Simulation summary

With r²SCAN, we obtain for In₉Ir₂Sr (P6/mmm, No. 191) (+1.2% isotropic strain within the (11-20) plane) a mean atomic volume of 24.9 Å^3/atom. Calculations on Ta8Ru (I4/mmm) (+3% biaxial strain in the (100) plane) with GGA-PBEsol yield a mean atomic volume of 17.6 Å^3/atom. Calculations on SrAsH (R3m) (+0.75% biaxial strain in the (0001) plane) with r2SCAN+rVV10 yield a calculated band gap of 0.95 eV. Calculations on YAgSn (P63mc) (+2.4% biaxial strain in the (0001) plane) with WC yield a density of states within about 0.2 eV of the Fermi energy of 0.180 states/eV per atom. Calculations on MoNb (Pm-3m, No. 221) ([110] axis strained by -3%, remaining dimensions unchanged) with PET-OMAD-S (machine-learned potential) yield a softest optical mode frequency at q = 0 (negative if unstable) of 256.6 cm^-1. Calculations on Hg₄Mg₃STe₆ (R3m, No. 160) with GGA-PBEsol yield a mean atomic volume of 32.5 Å^3/atom. With GGA-PBEsol, we obtain for B2 YZn (remark: without LO-TO splitting) a maximum zone-center phonon frequency (no LO-TO splitting) of 148 cm^-1. Calculations on In₃Rh (Cmcm, No. 63) (P = 4 GPa) with r²SCAN yield a mean atomic volume of 19.9 Å^3/atom. With HSE, we obtain for Ba2InO3Br (P4/nmm) a calculated band gap of 3.25 eV. With MACE-MPA-0 (machine-learned potential), we obtain for Cu3Au-type Pt₃V a polycrystalline P-wave velocity of 4.850 km s⁻¹, a S-wave velocity of the polycrystalline material of 2.579 km s⁻¹ and a Debye temperature from elastic wave velocities of 347.0 K. Calculations on C₂₂H₈S₆ (P-1, No. 2) (P = 1 GPa) with HSE06+D3 (remark: doubtful: the cell isn't fully relaxed) yield a calculated minimum direct energy gap of 1.555 eV. Calculations on Mg₄P₂BrCl (I-4, No. 82) with MACE-MPA-0 (machine-learned potential) yield a bulk modulus K of 28 GPa. Calculations on GaCo₂Fe (P4/mmm, No. 123) with LDA (remark: doubtful) yield a MCA energy (positive for easy-axis anisotropy) of -0.066 meV per atom and a MCA energy density (+ easy axis, − easy plane) of -0.973 MJ/m³. With vdW-DF-C09, we obtain for LaPdAuSn2 (P4/nmm) (+1.5% uniaxial strain along [110], other dimensions held) a calculated band gap of 0.00 eV. With GGA-PBEsol, we obtain for Ti₃C₂Si (P6₃/mmc, No. 194) (P = 3 GPa) a mean atomic volume of 11.6 Å^3/atom. When Ti3C2Si (P63/mmc) at ambient pressure is measured, the volume is 11.89 Å³/atom (diffraction). Calculations on Ni₂Li (Fd-3m, No. 227) with LDA yield a density of states within about 0.2 eV of the Fermi energy of 0.743 states/eV per atom, an isotropic shear modulus μ (Hill approximation) of 80.55 GPa, an isotropic Young's modulus in the Voigt–Reuss–Hill (VRH) scheme of 204.2 GPa, a C11 of 228.6 GPa, a C12 of 105.0 GPa and a C44 of 96.15 GPa. With r²SCAN, we obtain for La2C2As4ClF (Pm) a shortest bond length from F to its first coordination sphere of 2.503 Å and a d_max from F to its first coordination shell of 2.785 Å. Calculations on AuZnNi₈Mg₂ (P-4m2, No. 115) with PET-OMat-S (machine-learned potential) yield a bulk modulus K of 144 GPa. With PBEsol+SOC, we obtain for CoIrScGe (F-43m, No. 216) (cell parameters taken from ScIrCoSn) a calculated band gap of 0.00 eV. Calculations on WNi4Al (F-43m) with vdW-DF-cx (remark: doubtful) yield a net spin moment of 0.07 μB/atom. With HSE, we obtain for Pb₂SiS₄ (P2₁/m, No. 11) a mean atomic volume of 25.2 Å^3/atom. Measurements on Pb2SiS4 (P21/c) find a volume of 24.43 Å³/atom (diffraction). With GGA-PBEsol, we obtain for MoCs₂OCl₅ (I4mm, No. 107) a directionally averaged hole effective mass (harmonic mean) of 2.554 m₀ and a largest local spin magnetic moment μ_spin of 0.803 Bohr magnetons. With HSE, we obtain for anticotunnite Li₂O (+1.5% uniaxial strain parallel to [001]) (remark: doubtful) a directionally averaged hole effective mass (harmonic mean) of 1.443 m₀. With GGA-PBEsol, we obtain for Sc₄InN₅ (I4/m, No. 87) a static k value of 42.9.